With r2SCAN, we obtain for rhombohedral LaAgAl$_{4}$Ge$_{2}$ (R$\bar{3}$m) a net spin moment of 0.00 Bohr magnetons per atom.
With PBEsol, we obtain for ZrMoTc2 (Fm-3m) (wavelength: 633, thickness: 10) a metric chroma (C*) of 2, a solar absorptivity of a planar surface of 33 %, a visible light transmission (VLT) at 10 nm film thickness of 8 %, a width of the hyperbolic energy window of 0.00 eV, a reflectance difference between polarizations at 633 nm of 0 points and an average 400–700 nm optical absorption per particle volume for a small spherical nanoparticle in water of 7.4 μm² per μm³.
Calculations on cubic PtBe (P2$_{1}$3) with r2SCAN yield a volume of 11.8 Å³ per atom.
With r2SCAN, we obtain for rhombohedral K$_{3}$Cu$_{3}$N$_{2}$ (R$\bar{3}$m) an ion-clamped dielectric constant (r²SCAN) of 6.18.
Calculations on cubic Li$_{17}$Sr$_{6}$Si$_{6}$ (Fm$\bar{3}$m) with r2SCAN yield a ΔH$_{f}$ of -0.29 eV atom⁻¹.
Calculations on RbSeO2F (P21/m) with r2SCAN yield a ΔH$_{f}$ of -1.65 eV atom⁻¹.
With HSE06+D3, we obtain for demicheleite-(Cl) (bismuth sulfochloride) (Pnma) a calculated energy band gap of 2.47 eV. Experiment gives it a band gap of 1.9 eV (powder).
With r2SCAN+rVV10, we obtain for orthorhombic Ca$_{3}$SnN (Pnma) a net transport spin polarization along the majority-spin direction of 0.0 %, an rms group velocity of electrons at the Fermi energy of 9.85 10⁵ m/s, a smallest principal plasma frequency of 0.30 eV, a resistivity scaling figure of merit ρ$_{0}$ × λ of 61.3 10⁻¹⁶ Ω m², a minimum ρλ over the transport axes of 20.9 10⁻¹⁶ Ω m² and a largest principal plasma frequency of 5.24 eV.